First-principles data

GaSb$_3$Se$_4$Te$_2$ (space group R3m) was studied in LDA (remark: doubtful: it includes the strain energy of another functional's geometry), where its formation energy from the elements equals -0.26 eV atom⁻¹.
Within PBEsol, Ga$_3$AlN$_4$ (space group Pm) (+2% (001) biaxial strain) is found to have a cell length a of 5.245 angstrom, a cell parameter along the b axis of 3.228 angstrom, a lattice parameter c of 5.409 angstrom, a ρ of 5.298 g cm⁻³, an avg. NN distance r$_{NN}$ of 1.932 angstrom and a shortest Ga–neighbor distance in the first coordination shell of 1.944 angstrom.
Within PBEsol, VCoSi (space group Pnma) (-3% (001) biaxial strain) (remark: doubtful: the average over energy may be far from the value at the Fermi level itself, and can even change the other way) is found to have a density of electronic states g(E) within roughly 0.4 eV on either side of the Fermi level of 0.727 states/eV per atom.
Within r2SCAN+D3(BJ)-ATM, 2H-WSe$_2$ (space group P6$_3$/mmc) (-2.4% (0001) biaxial strain) is found to have a lowest zone-centre optic mode frequency (negative when imaginary) of 20.82 cm⁻¹.
Within PBE+D3(BJ), NbW$_2$MoS$_8$ (space group Imm2) (ε_[001] = -4.5%, uniaxial) is found to have a longest center-to-vertex distance in the W coordination polyhedron of 2.415 angstrom and a strain averaged over the two transverse directions of 0.862 %.
Within MACE-MPA-0 (machine-learned potential), Mg2Ni (space group I4/mcm) is found to have a lowest zone-centre optic mode frequency (negative when imaginary) of 50.85 cm⁻¹.
Within PBEsol, GeNiSi (space group F-43m) (-1% biaxial strain in the (001) plane) is found to have a mean atomic volume of 14.1 Å³ per atom.
Al$_5$PSb$_4$ (space group R3m) was studied in SCAN (remark: doubtful: it includes the strain energy of another functional's geometry), where its formation energy from the elements equals -0.26 eV atom⁻¹.
Within r2SCAN, HfWN (space group P31m) is found to have a density of electronic states g(E) within roughly 0.2 eV on either side of the Fermi level of 0.278 states/eV per atom.
rock-salt CrN (space group Fm-3m) was studied in PBEsol (remark: not the ground state), where its density of electronic states g(E) within roughly 0.2 eV on either side of the Fermi level equals 1.221 states/eV per atom, its mean Fermi velocity ⟨v$_F$⟩ equals 2.384 10⁵ m/s, its spin polarisation near the Fermi level equals 59.90 %, its polycrystalline shear modulus in the Voigt-Reuss-Hill approximation equals 93.01 GPa, its Young's modulus (Voigt–Reuss–Hill average) equals 243.1 GPa and its second-order elastic constant C$_{11}$ equals 438.2 GPa. Experiment gives it a Young's modulus of 400 GPa (B1-NaCl). Experiment gives CrN (Fm-3m) a C11 of 540 GPa (film, X-ray diffraction strain analysis of a polycrystalline coating).
CoCuNi (space group P3m1) was studied in MACE-MPA-0 (machine-learned potential), where its formation energy from the elements equals 0.06 eV atom⁻¹.
ZrCr$_4$P$_2$ (space group P4$_2$/mnm) was studied in PBE, where its mean atomic volume equals 12.9 Å³ per atom.